Simulation summary

iron silicide FeSi (Pm-3m, No. 221), under biaxial strain of +3% in the (001) plane / HSE / calculated VBM–CBM gap 0.00 eV [experimental value: unstrained FeSi (cubic B20, P213): band gap = 0.07 eV (single crystal, 10 K, infrared reflectivity with Kramers-Kronig analysis)]
Zr8AgAuGa2 (P422) / MACE-MPA-0 (machine-learned potential) / Voigt–Reuss–Hill shear modulus 27.31 GPa / isotropic Young's modulus in the Voigt–Reuss–Hill (VRH) scheme 74.63 GPa / frequency of the highest optical mode at Γ in the computed cell 156.6 cm⁻¹ / Zr4AgGa–Zr4AuGa mixing energy (I422 endmembers as reference) 0.225 meV atom⁻¹ / VRH Poisson's ratio 0.366 / polycrystalline P-wave velocity 4.099 km s⁻¹
Sc2Sn intermetallic (P63/mmc, No. 194) / MS0 / ΔHf -0.60 eV atom⁻¹
Au2SiSe3 (Cc) / r²SCAN+SOC / electron band mass 0.56 m₀
BaSrSi8O18 (P312) / RS-DDH / calculated VBM–CBM gap 8.06 eV
B8 MgTe, under biaxial strain of +1.5% in the (11-20) plane / LDA / calculated minimum vertical band gap 1.920 eV [experimental value: unstrained MgTe (F-43m): band gap = 3.5 eV (quoted in the Experimental column of Table 1)]
ZnGaAl (F-43m) / HSE / lowest zone-centre optic mode frequency (negative when imaginary) 155.2 cm⁻¹
MnSnF6 (P-1) / PBEsol+SOC (remark: not the ground state) / maximum site-projected spin moment 4.561 μB / largest magnitude of the atomic orbital moment μL 0.000 μB
rubidium thallium oxide RbTlO2 (R-3m, No. 166) / PET-OMAD-S (machine-learned potential) / atomic volume 16.6 Å³/atom
molybdenum aluminum nitride MoAlN2 (P3m1, No. 156) / PET-MAD-S 1.6 (machine-learned potential) / B0 245 GPa
Ca3MgCu2 intermetallic (P4/mmm, No. 123), under biaxial strain of +0.5% in the (100) plane / BEEF-vdW / density of states within about 0.2 eV of the Fermi energy 0.860 states/eV per atom / energy difference ΔE with respect to the unstrained lattice 0.142 meV atom⁻¹ / half-trace of the in-plane stress tensor (compression negative) 0.251 GPa
SiP (P-3m1) / r²SCAN+D3(BJ) / calculated VBM–CBM gap 0.62 eV [experimental value: SiP (Cmc21): band gap = 1.71 eV]
BaSrHfPtO6 (Cm, No. 8) / GGA-PBEsol (remark: doubtful) / hole eff. mass (directional harmonic avg.) 2.187 m₀
Cd2Sn2AsSb3 (C2, No. 5), -1.5% [100] uniaxial strain / GAM (remark: without LO-TO splitting) / maximum zone-center phonon frequency (no LO-TO splitting) 184 cm⁻¹
Sr2Mg2HfScPt4 (C222, No. 21) / GGA-PBEsol (remark: without LO-TO splitting) / maximum zone-center phonon frequency (no LO-TO splitting) 311 cm⁻¹
Li5NBr2 (Immm, No. 71), shear strain of +2.25% between the [010] and [100] directions / B1WC / calculated minimum vertical band gap 3.476 eV / energy difference ΔE with respect to the unstrained lattice 0.677 meV atom⁻¹ / stress in shear 0.577 GPa